DFT results

| Compound | Symmetry | System | Theory | Remark | Highest Γ-point phonon frequency [cm-1] | expt. |
|---|---|---|---|---|---|---|
| cotunnite hafnium oxide | - | +1.2% biaxial strain in the (001) plane | DFT (r2SCAN) | without LO-TO splitting | 701 | unstrained HfO2 (P21/c): highest zone-centre phonon = 773 cm⁻¹ (Raman scattering) |
| AlNbO₄ (aluminum niobate) | #30 | +2.4% uniaxial strain along [100], other dimensions held | SevenNet-0 (machine-learned potential) | without LO-TO splitting | 807 | - |